## Ce2Mn8Al9 [R-3m]
r2SCAN results
ΔE_f: -0.30 eV atom⁻¹

## RbClO3 [R3m]
HSE06 results
ΔE_f: -0.69 eV atom⁻¹
measured: formation enthalpy -0.8352 eV/atom (298.15 K, National Bureau of Standards evaluation of thermochemical measurements)

## chalcopyrite GaAlAs2
r2SCANh results
ΔE_f: -0.56 eV atom⁻¹

## CsRb(SCN)2 [P1, No. 1]
r2SCAN results
ΔE_f: -0.52 eV atom⁻¹

## Sb2Te2Se [R-3m, No. 166]
r2SCAN+D4 results
ΔE_f: -0.16 eV atom⁻¹

## NaNO3 [P-1, No. 2]
r2SCAN results
ΔE_f: -0.97 eV atom⁻¹
measured: NaNO3 (R-3c): formation enthalpy -467.9 kJ/mol (298 K)

## K3Fe8F24 [C2, No. 5]
r2SCAN+U+rVV10 results
ΔE_f: -2.65 eV atom⁻¹

## Li3VO4·8H2O [P1]
r2SCAN+rVV10 results
ΔE_f: -1.45 eV atom⁻¹

## BiNb2S4 [P-3m1, No. 164]
r2SCAN+rVV10 results
ΔE_f: -1.00 eV atom⁻¹

## CuMgNi3O5 [C2, No. 5]
r2SCAN results
ΔE_f: -1.42 eV atom⁻¹

## CsRb2Tl2Br5 [Immm, No. 71]
r2SCAN+rVV10 results
ΔE_f: -1.55 eV atom⁻¹

## K2CuNbSe4 [Fddd, No. 70]
PBE results
ΔE_f: -0.95 eV atom⁻¹

## PdO2 [P-3m1]
r2SCAN results
ΔE_f: -0.43 eV atom⁻¹

## Gd6OsBi2 [P-62m]
r2SCAN+rVV10 results
ΔE_f: -0.64 eV atom⁻¹

## Ti8Co16Ga3Ge4C2 [R-3m, No. 166]
r2SCAN results
ΔE_f: -0.37 eV atom⁻¹

## Mg2NiGe [I4/mmm]
PBE results
ΔE_f: -0.10 eV atom⁻¹